DFT results

When a Mg substitutional on Ag (MgAg) in a sheet of Ag2TcBr6 (substitution level 1/8) is calculated with DFT-r2SCAN, the unit-cell edge length a is 6.882 Å, the thickness between the outermost atoms is 2.929 Å, the avg. dopant–NN distance (6 neighbors) is 2.693 Å and the relative change in area per atom is -1.048 %.

We ran DFT-HSE06 on LaNiGa3(100) [I-4m2] (slab thickness = 6.3 Å) and found that its calculated bandgap is 0.00 eV.

We ran r2SCAN+rVV10 on a neutral F interstitial in MgTe [R-3m] (28-atom cell) (remark: doubtful: the moment doesn't fit the electron count, so bands are partly filled on this k-mesh) and found that its calculated maximum gap around the Fermi energy is 2.512 eV and its calculated energy of the lowest unoccupied state relative to the highest occupied state is 0.000 eV. As measured, undoped MgTe (F-43m) has a band gap of 3.6 eV.

We ran PET-OMat-S (machine-learned potential) on HfPt5Pb2 [I4/mmm] and found that its B_0 is 147 GPa.

When a Zr substitutional on W (ZrW) in orthorhombic tungsten monoboride (substitution level 1/14) is calculated with r2SCAN+SOC (remark: doubtful: it includes the strain energy of another functional's geometry), the substitution energy is -1.14 eV.

When TiMoS2Te2 [P-6m2] is calculated with r2SCAN+rVV10, the density of states within about 0.4 eV of the Fermi energy is 0.560 states/eV per atom.

When CaPd2GeSi [P4/nmm] is calculated with r2SCAN+SOC, the density of states within about 0.4 eV of the Fermi energy is 0.475 states/eV per atom.

We ran PET-OMat-S (machine-learned potential) on Hg3SSe2 [Cc] and found that its Voigt–Reuss–Hill shear modulus is 15.12 GPa, its modulus of elasticity (Hill average) is 40.58 GPa, its Poisson's ratio (Voigt–Reuss–Hill average) is 0.342, its polycrystalline longitudinal elastic wave velocity v_l is 2.910 km s⁻¹, its transverse sound velocity v_t of the polycrystalline aggregate is 1.427 km s⁻¹ and its Debye temperature from elastic constants is 154.4 K.

When ScCo6Ge4Si2(10-11) [P6/mmm] (slab thickness = 7.4 Å) is calculated with DFT-HSE06, the calculated bandgap is 0.00 eV.

When BeHgS2(110) [I-42d] (slab thickness = 3.8 Å) is calculated with PBEsol+D3(BJ), the electron affinity (EA) is 3.93 eV.

When SrYPb6 [Fm-3m] is calculated with MS1 (remark: doubtful), the density of states within about 0.4 eV of the Fermi energy is 0.430 states/eV per atom.

When Co3PtNi3(0001) [P6_3/m] (slab thickness = 6.1 Å) is calculated with DFT-HSE06, the calculated bandgap is 0.00 eV.